Simulation summary

Ga4GeSb2Te (I-42m) was studied in HSE06+D3, where its calculated band gap equals 0.96 eV.
The (1 1 2) face of tetragonal Pb₃Hf₅Si₈O₃₂ (P-4m2) was studied in r2SCAN+rVV10 (remark: perhaps lowered by a distortion), where its surface energy equals 2.04 J/m².
As measured, InN (P63mc) has a volume of 15.39 Å³/atom (diffraction). InN (indium nitride) was studied in r2SCAN+rVV10, where its volume equals 15.5 Å³ per atom.
In experiments on V2O5 (Pmmn), the bulk modulus is 50 GPa. monoclinic V₂O₅ (vanadium oxide) (C2/m) was studied in r2SCAN+D4, where its bulk modulus equals 73 GPa.
Within DFT (r2SCAN), hexagonal NiAg₄Sn₄ intermetallic (P-6m2) is found to have a calculated band gap of 0.00 eV.
Within DFT (r2SCAN), tetragonal CuHgZnScTe₄ (I-4) is found to have an energy of formation of -0.56 eV per atom.
monoclinic PdTi₇Ge₁₆O₄₈ (P2) was studied in hybrid DFT (HSE06), where its volume equals 12.8 Å³ per atom.
Within hybrid DFT (HSE06), KLuTe2 (R-3m) is found to have a net moment of 0.00 μB per atom.
The (0 0 1) face of monoclinic LiBiO₃ (lithium bismuth oxide) (C2/m) (slab: large) was studied in the study of adsorption in HSE06+D4 (starting from r2SCAN's structures), where its adsorption energy of OH by HSE06+D4 equals 2.47 eV.
Within r2SCAN+rVV10, hexagonal K₂Pt₃Sb₃ (potassium platinum antimonide) (P6₃/mcm) (remark: the magnetic order is undecided) is found to have a net moment of 0.25 μB per atom.
cubic Lu₂Sc₂C₃ (lutetium scandium carbide) (I2₁3) was studied in r2SCAN+rVV10, where its bulk modulus equals 101 GPa.
Within hybrid DFT (HSE06), trigonal RbCaAl₃Si₅O₁₆ (P3) is found to have a calculated least direct gap of 5.00 eV.